Simulation summary

Crystal	Space group	Case	Method	Theoretical band gap E<sub>g</sub> [eV]	experiment
TiOCl	-	sheet	hybrid DFT (HSE06)	0.00	-
La<sub>5</sub>Sb<sub>3</sub>	P6<sub>3</sub>/mcm	-	RPBE	0.00	-
Cd5ZnTe6	C2/m	-	DFT (PBEsol)	0.00	-
Sc2Ga3AlN6	P3m1	-	DFT (PBEsol)	1.32	-
MnP-type NiSi	Pnma	[010] axis strained uniaxially by +0.5%	MS2	0.00	unstrained NiSi (Pnma): band gap = 0 eV (metallic, no gap)
Ta<sub>2</sub>W<sub>3</sub>CN<sub>4</sub>	I4/mmm	same cell size and shape as Ta<sub>2</sub>Nb<sub>3</sub>CN<sub>4</sub>	DFT (r2SCAN)	0.00	-
AuCu<sub>2</sub>	I4/mmm	[110] axis strained uniaxially by +0.5%	DFT (PBEsol)	0.00	-
Ge3Br2I4	P-3m1	-	rSCAN	1.39	-
SbTaS<sub>2</sub>Se<sub>2</sub>	P-6m2	[11-20] axis strained uniaxially by -0.5%	vdW-DF-C09	0.00	-
Co<sub>2</sub>PtNi<sub>2</sub>	R3m	biaxially strained by +2.4% in the (0001) plane	LDA (VWN)	0.00	-
ordered W<sub>0.5</sub>Mo<sub>0.5</sub>S<sub>1.5</sub>Se<sub>0.5</sub>	P3m1	biaxially strained by +1.5% in the (0001) plane	HSEsol	1.22	-
ordered Sn<sub>0.625</sub>Ge<sub>0.375</sub>O	P4mm	P4mm configuration, 50% heteroatomic pairs	HSE06@PBE	1.30	-
Li<sub>2</sub>TaOsSe<sub>6</sub>	R3	-	DFT (PBE)	0.00	-
1T-HfSe<sub>2</sub>	-	-	GW (G0W0 from PBE)	1.03	band gap = 1.0 eV (295 K, scanning tunnelling spectroscopy)
Hf2SSeTe2	P3m1	-	rev-vdW-DF2	0.00	-
CrNiB<sub>8</sub>	C2/m	-	DFT-LDA	0.00	-